Calculated properties

| Crystal | Space group | System | Method | V/N [Å³ per atom] | measured |
|---|---|---|---|---|---|
| antifluorite Rb2S | Fm-3m | -1.6% biaxial strain in the (001) plane | SevenNet-0 (machine-learned potential) | 39.3 | unstrained Rb2S (Fm-3m): volume 37.31 Å³/atom (diffraction) |
| dolomite CaMgC2O6 | R-3 | at 9 GPa | PBE | 10.2 | CaMgC2O6 (R-3) at ambient pressure: volume 10.65 Å³/atom (diffraction) |
| wurtzite magnesium selenide | - | - | LDA | 25.3 | - |
| PbTiO3 | P4mm | +2.25% biaxial strain in the (001) plane | PBEsol | 12.5 | unstrained PbTiO3 (P4mm): volume 12.67 Å³/atom (158 K, diffraction) |
| SrGaGeH | P3m1, No. 156 | - | WC | 18.8 | - |
| fluorite-type PtGa2 | - | - | PBE | 18.1 | volume 17.21 Å³/atom (diffraction) |
| lithium oxide (Li2O) | Fm-3m, No. 225 | 2 GPa | PBEsol | 7.9 | Li2O (Fm-3m) at ambient pressure: volume 8.22 Å³/atom (diffraction) |
| InAlN2 | R3m | - | LDA | 12.6 | - |
| zinc-blende indium arsenide | - | - | PBE | 29.6 | volume 27.79 Å³/atom (diffraction) |
| HfTaNb2C4 | I-4m2, No. 119 | - | r2SCAN | 11.5 | - |
| wurtzite aluminum phosphide | - | - | LDA | 20.0 | - |
| silver metasilicate (Ag2SiO3) | Cmcm, No. 63 | - | PBEsol | 14.2 | Ag2SiO3 (P212121): volume 13.35 Å³/atom (diffraction) |